Task: estimate the HSE06 with spin-orbit coupling where it matters, at 300 K result for CuBe2AlTe4 in #82.
Answer: hole density-of-states effective mass (HSE06) 0.65 mₑ

Q: What does r2SCAN give for the (10-10) MnNi5Ge3 surface in #193?
A: The surface formation energy is 1.3 J m⁻².

Task: estimate the r2SCAN result for the (001) surface of PtGa in Pnma.
Answer: surface formation energy 1.1 J m⁻²

Task: estimate the r2SCAN+rVV10 result for ordered Sn0.75Si0.25S2 in #12.
Answer: average volume per atom 23 Å^3/atom

Q: What does r2SCAN give for a neutral O vacancy in Ba2PbZrO6 in R-3?
A: The change in total cell magnetization due to one vacancy is 0.00 Bohr magnetons.

Task: estimate the r2SCAN+U result for K2MnAlO4 in #82.
Answer: average volume per atom 14 Å^3/atom

Task: estimate the an optimally tuned hybrid (PBE-based) result for cation-ordered wurtzite Zn3WN4.
Answer: tuned short-range exact-exchange admixture 17.2 % and spatial spread of the Wannier orbital on which the hybrid functional is tuned 1.67 Å²

Task: estimate the HSE06 result for LaAuI2 in #12.
Answer: computed E_gap 1.9 eV

Q: What does r2SCAN give for NaBiSe2 in Fd-3m?
A: The electronic contribution to the dielectric constant from r2SCAN is 9.27.

Q: What does r2SCAN give for NaLiBe3O4 in #88?
A: The mass density is 2.84 g/cm³, the energy relative to competing phases is -20 meV/atom and the E_coh per atom is 5.41 eV/atom.

Q: What does band alignment in G0W0 (on r2SCAN's bands) give for the (10-2) surface of HgF2·H2O in P21?
A: The G0W0 ionization potential is 9.43 eV and the depth of the G0W0 conduction band minimum below the vacuum level at the most stable surface is 4.65 eV.

Task: estimate the a hybrid's calculation of manganese's light (HSE06 ΔSCF on r2SCAN+U's structure, scaled to measurement) result for SrTa4O11 in #182.
Answer: Eem(Mn²⁺) 2.1 eV